Computed values

PtMo₃Te₈ in No. 25, -0.75% isotropic strain within the (010) plane / rVV10 / lattice parameter a 3.584 angstrom / b-axis length 14.22 angstrom / unit-cell parameter c 6.277 angstrom / density 7.806 g/cm^3 / average nearest-neighbour interatomic distance 2.766 angstrom / min. Mo–1NN distance 2.759 angstrom
Gd3Ni8Sb4 in Fm-3m / PBE+U / lattice parameter a 12.68 angstrom
Fe₄PtNi₅ in No. 10, -1.5% isotropic strain within the (100) plane / GGA-PBEsol / lattice parameter a 6.187 angstrom / b-axis length 2.500 angstrom / unit-cell parameter c 7.431 angstrom / density 10.67 g/cm^3 / average nearest-neighbour interatomic distance 2.439 angstrom / min. Ni–1NN distance 2.414 angstrom
YCuV₃O₈ in No. 156 / PBE+U / lattice parameter a 5.914 angstrom / unit-cell parameter c 5.084 angstrom
Rb₄FeSbCl₁₂ in No. 123 / GGA-PBE / lattice parameter a 7.262 angstrom / unit-cell parameter c 10.62 angstrom / density 2.803 g/cm^3 / average nearest-neighbour interatomic distance 2.635 angstrom / min. Cl–1NN distance 2.411 angstrom / distance from Cl to its farthest first-shell neighbor 2.429 angstrom
Cu₄AlGa₃O₈ in No. 164 / GGA-PBE / lattice parameter a 2.986 angstrom / unit-cell parameter c 23.08 angstrom / density 5.764 g/cm^3 / average nearest-neighbour interatomic distance 1.906 angstrom / min. Ga–1NN distance 2.009 angstrom / distance from Ga to its farthest first-shell neighbor 2.009 angstrom
ordered SnS₀.₅Se₀.₅ in No. 31, under uniaxial strain of +1% in the [001] direction / rev-vdW-DF2 / lattice parameter a 4.097 angstrom / b-axis length 11.50 angstrom / unit-cell parameter c 4.440 angstrom / density 5.532 g/cm^3 / average nearest-neighbour interatomic distance 2.715 angstrom / min. S–1NN distance 2.640 angstrom
wilkmanite (trinickel tetraselenide) in No. 12, +3% isotropic strain within the (010) plane / GGA-PBE / lattice parameter a 12.34 angstrom / b-axis length 3.583 angstrom / unit-cell parameter c 6.396 angstrom / density 6.698 g/cm^3 / average nearest-neighbour interatomic distance 2.445 angstrom / min. Ni–1NN distance 2.398 angstrom [observed: Ni3Se4 (C2/m): a = 12.15 Å (powder, diffraction, on the paper's own axes); unstrained Ni3Se4 (wilkmanite, C2/m): density 6.88 g/cm³]
La₂NiIn₅Ga₅ in No. 119, +1.6% isotropic strain within the (001) plane / GGA-PBE / lattice parameter a 4.685 angstrom / unit-cell parameter c 28.77 angstrom / density 6.623 g/cm^3 / average nearest-neighbour interatomic distance 2.776 angstrom / min. Ni–1NN distance 2.652 angstrom / distance from Ni to its farthest first-shell neighbor 2.653 angstrom
ordered SnS₀.₇₅Se₁.₂₅ in No. 8, -2% isotropic strain within the (100) plane / PBE+D3(BJ) / lattice parameter a 25.07 angstrom / b-axis length 3.703 angstrom / unit-cell parameter c 6.402 angstrom / density 5.571 g/cm^3 / average nearest-neighbour interatomic distance 2.629 angstrom / min. Sn–1NN distance 2.578 angstrom
ordered Sc₀.₈In₀.₂N in No. 12 / GGA-PBEsol / lattice parameter a 10.53 angstrom / b-axis length 3.192 angstrom / unit-cell parameter c 7.788 angstrom / density 5.303 g/cm^3 / average nearest-neighbour interatomic distance 2.208 angstrom / lattice parameter β (conventional cell) 119.3 °
Hf₃S₄Se₂ in No. 164, -1% isotropic strain within the (0001) plane / PBE+D3(BJ) / lattice parameter a 3.601 angstrom / unit-cell parameter c 17.67 angstrom / density 6.875 g/cm^3 / average nearest-neighbour interatomic distance 2.573 angstrom / min. Se–1NN distance 2.645 angstrom / distance from Se to its farthest first-shell neighbor 2.645 angstrom
Cr₃CAs in No. 63 / GGA-PBE / lattice parameter a 2.957 angstrom / b-axis length 10.25 angstrom / unit-cell parameter c 7.483 angstrom
RuRhCo₂ in No. 12, +1% isotropic strain within the (100) plane / GGA-PBE / lattice parameter a 8.472 angstrom / b-axis length 2.650 angstrom / unit-cell parameter c 4.606 angstrom / density 10.51 g/cm^3 / average nearest-neighbour interatomic distance 2.575 angstrom / min. Rh–1NN distance 2.597 angstrom
Nb3Co3B in Fd-3m / GGA-PBE / lattice parameter a 11.46 angstrom
Al₃P₂As in No. 44 / GGA-PBEsol / lattice parameter a 3.918 angstrom / b-axis length 11.75 angstrom / unit-cell parameter c 5.538 angstrom / density 2.838 g/cm^3 / average nearest-neighbour interatomic distance 2.382 angstrom / min. P–1NN distance 2.370 angstrom
Mo2SeS3, sheet, -1.2% uniaxial strain along a shortest lattice vector / GGA-PBEsol / lattice parameter a 3.133 angstrom / b-axis length 5.502 angstrom / average nearest-neighbour interatomic distance 2.406 angstrom / vertical height h between the lowest and highest atoms 3.282 angstrom / min. Mo–1NN distance 2.383 angstrom / distance from Mo to its farthest first-shell neighbor 2.520 angstrom
La₄Fe₇Si₆ in No. 229 / GGA-PBE / lattice parameter a 8.400 angstrom
AgHf2Sb3 in P-4m2 / GGA-PBEsol / lattice parameter a 3.952 angstrom / unit-cell parameter c 8.484 angstrom / density 10.40 g/cm^3 / average nearest-neighbour interatomic distance 2.887 angstrom
CaCoSi2O6 in C2/c, +1% uniaxial strain along [010] / GGA-PBEsol / lattice parameter a 9.836 angstrom / b-axis length 8.928 angstrom / unit-cell parameter c 5.177 angstrom / density 3.806 g/cm^3 / average nearest-neighbour interatomic distance 1.736 angstrom / min. Ca–1NN distance 2.318 angstrom [observed: CaCoSi2O6 (C2/c): a = 9.806, b = 8.95, c = 5.243 Å (single crystal, single-crystal X-ray diffraction, on the paper's own axes)]
NbMoCu6 in P-6m2, at 8 GPa / r²SCAN / lattice parameter a 5.305 angstrom / unit-cell parameter c 4.090 angstrom / density 9.497 g/cm^3 / average nearest-neighbour interatomic distance 2.538 angstrom / min. Nb–1NN distance 2.602 angstrom / distance from Nb to its farthest first-shell neighbor 2.653 angstrom
ThAu₂ in No. 191, P = 6 GPa / r²SCAN / lattice parameter a 4.735 angstrom / unit-cell parameter c 3.345 angstrom / density 16.00 g/cm^3 / average nearest-neighbour interatomic distance 2.891 angstrom / min. Au–1NN distance 2.734 angstrom / distance from Au to its farthest first-shell neighbor 2.734 angstrom [observed: ThAu2 (P6/mmm) at ambient pressure: a = 4.747, c = 3.421 Å (diffraction)]
GeSi3 in Pmn21, -0.75% biaxial strain in the (001) plane / GGA-PBEsol / lattice parameter a 3.852 angstrom / b-axis length 7.708 angstrom / unit-cell parameter c 5.510 angstrom / density 3.184 g/cm^3 / average nearest-neighbour interatomic distance 2.354 angstrom / min. Ge–1NN distance 2.383 angstrom
PtNiAl2 in Pmn21 / GGA-PBE / lattice parameter a 4.143 angstrom / b-axis length 5.218 angstrom / unit-cell parameter c 5.205 angstrom / density 9.084 g/cm^3 / average nearest-neighbour interatomic distance 2.510 angstrom / min. Al–1NN distance 2.479 angstrom